InIrO6Sr2 [C2/m]; r2SCAN; formation energy from the elements: -2.08 eV/atom
β′-MoO3; PET-MAD-S 1.6 (machine-learned potential); cell volume per atom: 13.4 Å^3/atom; vs observed: volume 13.34 Å³/atom (diffraction)
CoGeSi [Pnma]; PBEsol; formation energy from the elements: -0.19 eV/atom
GeHfNi4Zn2 [P4/mmm]; r2SCAN; calculated density: 10.03 g cm⁻³; average distance from each atom to its closest neighbor: 2.513 Å; a: 4.113 Å; unit-cell parameter c: 6.037 Å; average nearest-neighbor distance at the 14-coordinate Ni site: 2.721 Å
BaGa4O8Pb [Pm], on the lattice of BaPbAl4O8; PBEsol; effective mass of electrons: 0.46 m_e
C4H12Br4CuN2 [C2/c], at 3 GPa; HISS; computed band gap: 2.58 eV
Pb3Te2Br2 [C2/m], +0.75% biaxial strain in the (001) plane; PBEsol; computed minimum direct band gap: 0.970 eV
KNaRb4Sb2 [P-6m2]; HSE06; computed band gap: 0.69 eV